First-principles data

Formula & Space group & System & Method & Remark & Result & experiment \\
\hline
Tl₃CuNb₂Se₁₂ & P2₁/c, #14 & - & revTPSS & - & calculated least direct gap 1.06 eV & - \\
half-Heusler TiPtSn & - & - & r2SCAN+D3 & - & volume 19 Å³/atom & volume 19.48 Å³/atom (diffraction) \\
hcp Er & - & - & B3LYP & perhaps far from converged in the k-mesh & isotropic shear modulus 27.9 GPa; isotropic Young's modulus 68.7 GPa; isotropic Poisson's ratio 0.231; elastic constant C11 86.9 GPa; elastic constant C12 28.9 GPa; elastic constant C13 20.7 GPa & shear modulus 28.3 GPa (hexagonal), Young's modulus 69.9 GPa (hcp, 300 K), Poisson's ratio 0.238 (hcp), C11 86.34 GPa (hexagonal, single crystal, 298 K), C12 30.5 GPa (hcp, single crystal, 298 K, adiabatic), C13 22.7 GPa (hcp, single crystal, 298 K) \\
EuIrGe3 & I4mm & - & BEEF-vdW & - & lattice constant a 4.491 Å; lattice constant c 10.165 Å & a = 4.43, c = 10.041 Å (tetragonal BaNiSn3-type, powder XRD) \\
rocksalt SrSe & Fm3̄m, #225 & - & PBE0 & of the electrons alone, at long wavelengths & refractive index 2.15; birefringence 0.000 & refractive index 2.22 (at 589 nm) \\
rocksalt NaCl & Fm3̄m, #225 & - & HSE06 & - & bulk modulus 25 GPa & bulk modulus 26.6 GPa (4.2 K) \\
delafossite CoPdO₂ & R3̄m, #166 & - & revPBE+D3 & - & volume 10 Å³/atom & - \\
La₃Si₂ & P4/mbm, #127 & - & HSEsol & - & lattice constant a 7.878 Å; lattice constant c 4.416 Å & a = 7.87, c = 4.5 Å \\
fluorite CdF₂ & - & - & rVV10 & - & TO phonon at Γ 215 cm⁻¹ & zone-centre TO phonon 209 cm⁻¹ (fluorite, 298 K) \\
Fe₂B₂O₅ & P1̄, #2 & geometry optimized at the r²SCAN+U level & G0W0@r2SCAN & - & calculated least direct gap 2.90 eV & band gap 3.6 eV (absorption edge from diffuse reflectance) \\
perovskite KTaO₃ & - & - & HSE06+D3 & - & electronic permittivity 4.51 & electronic permittivity 4.592 \\
rocksalt RbF & - & - & LAK & - & isotropic shear modulus 16.2 GPa; isotropic Young's modulus 42.4 GPa; isotropic Poisson's ratio 0.304; elastic constant C11 78.5 GPa; elastic constant C12 15.0 GPa; elastic constant C13 15.0 GPa & shear modulus 12.84 GPa (NaCl structure, polycrystal, 298 K, Voigt-Reuss-Hill average of single-crystal constants, from single-crystal elastic constants), Young's modulus 33.35 GPa (NaCl structure, polycrystal, 298 K, Voigt-Reuss-Hill average of single-crystal constants, from single-crystal elastic constants), Poisson's ratio 0.299 (NaCl structure, polycrystal, 298 K, Voigt-Reuss-Hill average of single-crystal constants, from single-crystal elastic constants), C11 57 GPa (rock salt, single crystal), C12 12.55 GPa (NaCl structure, single crystal, adiabatic, extrapolated to 0 K) \\
calcite-type ZnCO₃ & - & - & r2SCAN+D4 & - & lattice constant a 4.641 Å; lattice constant c 14.885 Å & a = 4.653, c = 15.025 Å (calcite type (smithsonite), 299 K, X-ray diffraction) \\
schafarzikite (FeSb₂O₄) & - & - & PBE0 & - & calculated least direct gap 2.80 eV & - \\
chalcostibite CuSbS₂ & - & - & r2SCAN-L & - & calculated band gap 0.9 eV & band gap 1.5 eV (approximate) \\
beta-NiS & - & - & optB88-vdW & - & net moment 0.0 μB/atom & - \\
xenotime YPO4 & I41/amd & - & BLYP & - & energy of formation -3.1 eV/atom & - \\
CeCoIn5 & P4/mmm & - & PBEsol & - & lattice constant a 4.557 Å; lattice constant c 7.422 Å & a = 4.62, c = 7.56 Å (powder X-ray diffraction) \\
natrotantite (Na₂Ta₄O₁₁) & - & - & PBE0 & - & energy of formation -2.9 eV/atom & - \\
cubic La₂O₃ & - & - & PBE & - & energy of formation -3.4 eV/atom & La2O3 (hexagonal, P-3m1): formation enthalpy -428.6 kcal/mol (298 K) \\
Cr3B4 & Immm & - & RPBE & - & net moment 0.0 μB/atom & - \\
spinel ZnCr₂S₄ & - & - & r2SCAN+D4 & - & spin moment of Cr 2.76 μB & - \\
ZnSeO₃ & Pbca, #61 & - & PBE & - & lattice constant a 6.372 Å; lattice constant b 12.020 Å; lattice constant c 7.550 Å & a = 6.225, b = 11.976, c = 7.188 Å (diffraction, on the paper's own axes) \\
siderite (FeCO₃) & - & - & revTPSS & in its own antiferromagnetic order & net moment 0.0 μB/atom & - \\